Computed values

compound  space group  case  theory  remark  highest zone-center phonon [cm⁻¹]  observed
CuCl  Fm3̄m, #225  -  LAK  without LO-TO splitting  87  CuCl (F-43m): highest zone-centre phonon = 173 cm⁻¹ (single crystal, 80 K, Raman)
YPd₄B  P6/mmm, #191  -  PET-OMat-S (machine-learned potential)  without LO-TO splitting  587  -
TaNbP₂  Imm2, #44  ε_biax = +0.8% in the (001) plane  PBE  without LO-TO splitting  388  -
Pb₂SnSe₄  Ama2, #40  -  MACE-MPA-0 (machine-learned potential)  without LO-TO splitting  209  -